GGA-PBE run on Ti4VCN4 (space group Immm), -0.5% (001) biaxial strain finished: DOS within ~0.2 eV of EF = 0.464 states/eV per atom
rev-vdW-DF2 run on Pb4C3Ge (space group P3m1) finished: DOS within ~0.2 eV of EF = 0.295 states/eV per atom
GGA-PBEsol run on L12 NbIr3, at a pressure of 7.5 GPa finished: DOS within ~0.2 eV of EF = 0.380 states/eV per atom, avg. Fermi velocity vF = 6.265 10⁵ m/s, polycrystalline shear modulus in the Voigt-Reuss-Hill approximation = 237.2 GPa, E_VRH = 589.2 GPa, C11 = 614.0 GPa, C12 = 264.2 GPa
GGA-PBEsol run on tetrataenite (NiFe) finished: DOS within ~0.2 eV of EF = 0.636 states/eV per atom, avg. Fermi velocity vF = 4.565 10⁵ m/s, spin polarization ratio near the Fermi energy = -31.71 %, maximum spin magnetic moment on a single atom = 2.533 μB [measured: NiFe (alloy, Fm-3m): ordered moment = 2.6 μB (for Fe, neutron diffuse scattering)]
vdW-DF-cx run on TaRuIrCo (space group Pmmm), +1.2% [010] uniaxial strain finished: DOS within ~0.2 eV of EF = 0.880 states/eV per atom, avg. Fermi velocity vF = 3.803 10⁵ m/s
PBEsol+D3(BJ) run on Al2Te3 (space group P-3m1) finished: DOS within ~0.2 eV of EF = 0.346 states/eV per atom
AM05 run on Au3Ag2Sn (space group C2/m) finished: DOS within ~0.2 eV of EF = 0.230 states/eV per atom
r²SCAN run on LaTiO2Te (space group P4/mmm) finished: DOS within ~0.2 eV of EF = 0.355 states/eV per atom, spin polarization ratio near the Fermi energy = 60.63 %